{"formula": "K2PbMnV2O8", "sg": "P-3m1", "case": "on the lattice of K2BaMnV2O8", "xc": "PBEsol+DMFT", "maximum PM-phase persistent d-shell moment [μB]": 4.816, "largest instantaneous d-shell magnetic moment [μB]": 4.835}
{"formula": "Au2AgSb", "sg": "#123", "xc": "LDA", "volume per atom [Å³ per atom]": 18.4}
{"formula": "GaAl2C", "sg": "#194", "xc": "r2SCAN", "E_f [eV per atom]": -0.09}
{"formula": "Nb4Mn3Fe", "sg": "#47", "xc": "PBEsol", "largest Mn–ligand distance in the first coordination shell [angstrom]": 2.626}
{"formula": "Na2Nb2Se3S", "sg": "P3m1", "xc": "HSE06", "volume per atom [Å³ per atom]": 19.5}
{"formula": "Ba2TlPCl2", "sg": "#187", "xc": "LDA", "remark": "doubtful", "mh* (harmonic average over directions) [m0]": 1.092}
{"formula": "CoIn2", "sg": "#70", "case": "-1.5% uniaxial strain along [001]", "xc": "r2SCAN", "volume per atom [Å³ per atom]": 17.9, "experimental value": "unstrained CoIn2 (Fddd): volume 18.46 Å³/atom (diffraction)"}
{"formula": "TlZn2I5", "sg": "#5", "xc": "HSE06", "volume per atom [Å³ per atom]": 44.7}